First-principles data

Formula; Symmetry; System; Theory; E_vac − E_CBM [eV]; observed
AlSb; F-43m; (110) surface, 10.9 Å film; r2SCAN; 4.36; electron affinity = 3.6 eV ((110) face, photoelectric threshold minus the band gap)
trigonal ordered Sn₀.₂₅Si₀.₂₅Ge₀.₅; P3m1; (112̄0) face, slab thickness 6.1 Å, H-passivated; PBE; 3.13; -